Crystal & Symmetry & Case & Method & Remark & Result & measured \\
\hline
LaNi2In & Pmma & - & DFT (r2SCAN) & - & modulus of elasticity in shear 28 GPa; E 76 GPa & - \\
MgHg3Se4 & P-43m & - & r2SCAN+rVV10 & - & ρ$_{calc}$ 6.93 g cm⁻³; energy above the convex hull of competing phases 35 meV atom⁻¹; crystal binding energy relative to isolated atoms 2.36 eV/atom & - \\
Fe$_2$CoPt$_4$Cu & P4mm & - & DFT (r2SCAN) & - & bulk modulus K 220 GPa & - \\
In$_3$Al$_8$SbP$_{12}$ & P1 & - & DFT (r2SCAN) & - & volume 22.2 Å3/atom & - \\
Cu$_8$Ti$_{15}$SbO$_{40}$ & P1 & - & hybrid DFT (HSE06) & - & volume 10.7 Å3/atom & - \\
Co7Ge8TaTe8 & P1 & - & DFT (r2SCAN) & - & maximum on-site magnetic moment 0.77 Bohr magnetons; net magnetization 0.00 T; absolute DOS spin polarization at E$_F$ 0.00 %; min(E$_{non}$-FM) − E$_{FM}$ -19.2 meV per magnetic atom & - \\
α-Al2O3 & R-3c & - & DFT (r2SCAN) & - & volume 8.5 Å3/atom & volume = 8.50 Å³/atom (diffraction) \\
Pu$_2$PCl$_2$ & R$\bar{3}$m & - & r2SCAN+rVV10 & - & ρ$_{calc}$ 7.41 g cm⁻³; energy above the convex hull of competing phases 45 meV atom⁻¹; crystal binding energy relative to isolated atoms 4.70 eV/atom; DOS at E$_F$ 0.53 per eV per atom & - \\
WAl & P4/nmm & - & DFT (r2SCAN) & - & net spin moment 0.00 μB/atom & - \\
CaH & P4/nmm & - & rev-vdW-DF2 & - & volume 20.4 Å3/atom & - \\
VO & C2/m & - & DFT (r2SCAN) & - & volume 10.3 Å3/atom & VO (Fm-3m): volume = 8.57 Å³/atom (diffraction) \\
CaCu$_2$Si$_2$ & I4/mmm & - & r2SCAN+rVV10 & - & ρ$_{calc}$ 4.66 g cm⁻³; energy above the convex hull of competing phases -35 meV atom⁻¹; crystal binding energy relative to isolated atoms 4.46 eV/atom; DOS at E$_F$ 0.29 per eV per atom & - \\
SrMg & Pm$\bar{3}$m & - & r2SCAN+rVV10 & - & modulus of elasticity in shear 13 GPa; E 32 GPa & - \\
Ta$_6$Nb$_3$Te$_2$S$_3$ & P2$_1$/m & - & DFT (r2SCAN) & - & net spin moment 0.00 μB/atom & - \\
ScZrMnCo$_3$ (10$\bar{1}$7) & R3m & - & DFT (r2SCAN) & - & E$_{surf}$ 2.18 J/m^2 & - \\
NaSrFe$_4$As$_4$ (010) & Cmmm & - & DFT (r2SCAN) & on (010), O next to Na and Sr, H to As & r2SCAN final-state (FS) energy of H$_2$O split into neighbouring adsorbates -0.68 eV & - \\
Y$_8$AlB$_{32}$ & Imm2 & spin polarisation off & DFT (r2SCAN) & - & ρ$_{calc}$ 4.24 g cm⁻³; crystal binding energy relative to isolated atoms 6.26 eV/atom; DOS at E$_F$ 0.127 per eV per atom & - \\
Ni$_3$RhSi$_8$ & Pm$\bar{3}$m & - & DFT (r2SCAN) & - & ρ$_{calc}$ 5.18 g cm⁻³; energy above the convex hull of competing phases -3 meV atom⁻¹; crystal binding energy relative to isolated atoms 5.13 eV/atom; DOS at E$_F$ 0.17 per eV per atom & - \\
Hf2Ni21B6 & Fm-3m & - & DFT (r2SCAN) & - & ρ$_{calc}$ 9.58 g cm⁻³; energy above the convex hull of competing phases -13 meV atom⁻¹; crystal binding energy relative to isolated atoms 5.45 eV/atom; DOS at E$_F$ 0.66 per eV per atom & - \\
InRuO$_4$ (10$\bar{1}$) & P2/c & - & DFT (r2SCAN) & - & E$_{surf}$ 1.28 J/m^2 & - \\
Y$_3$SnN$_2$ & P6$_3$/mmc & - & r2SCAN+rVV10 & - & formation enthalpy -1.60 eV/atom & - \\
Mn$_2$OsGe$_5$ & P$\bar{4}$n2 & - & DFT (r2SCAN) & - & bulk modulus K 98 GPa & - \\
CaCr$_4$C$_4$ & I4/m & - & DFT (r2SCAN) & - & modulus of elasticity in shear 99 GPa; E 253 GPa & - \\
RuIr$_4$ & I4/m & - & DFT (r2SCAN) & - & ρ$_{calc}$ 20.57 g cm⁻³; energy above the convex hull of competing phases 4 meV atom⁻¹; crystal binding energy relative to isolated atoms 6.97 eV/atom; DOS at E$_F$ 0.83 per eV per atom & - \\
Fe$_2$Pt$_3$Al & P4/mmm & - & DFT (r2SCAN) & - & area-averaged γ of the equilibrium crystal shape (ECS) 1.73 J/m^2; flatness of the equilibrium crystal shape 1.04; elongation ratio of the Wulff shape 1; sphericity Ψ of the equilibrium particle shape 0.91; formation energy at a particle size of 5 nm -0.384 eV/atom & - \\
D03 Fe$_3$Co & - & isolated Cu solute atom & DFT (r2SCAN) & - & E$_{sol}$(Cu) 0.50 eV; enthalpy of solution of Cu at saturation 0.50 eV; ΔV per Cu atom 0.7 Å³; enthalpy of solution at saturation relative to that from the pure element 0.00 eV & - \\
Sr$_2$FeO$_3$F & P4/nmm & - & r2SCAN+U & - & formation enthalpy -2.91 eV/atom & - \\
LiZnPS$_4$ & I$\bar{4}$ & - & r2SCAN+rVV10 & - & volume 20.9 Å3/atom & volume = 20.96 Å³/atom (diffraction) \\
ordered CuIn$_{0.5}$Ga$_{0.5}$TeSe & C2 & - & HSE06 with spin-orbit coupling where it matters, averaged at 300 K, over all directions & - & average effective mass of holes with the HSE06 hybrid functional 0.40 m_0 & - \\
NdCoSi$_2$ & Cmcm & - & RPBE & −1.56 eV and −1.21 eV on other faces & ΔE$_{ads}$(OH) at the RPBE level -0.80 eV & - \\
Mg$_8$Mn$_3$O$_{11}$ & R$\bar{3}$m & - & hybrid DFT (HSE06) & - & calculated direct gap E$_g$^dir 4.12 eV; ρ$_{calc}$ 4.16 g cm⁻³; energy above the convex hull of competing phases 20 meV atom⁻¹ & - \\
W$_2$Mo$_3$Si$_3$ (100) & Ibam & - & DFT (r2SCAN) & - & workfunction 4.35 eV & - \\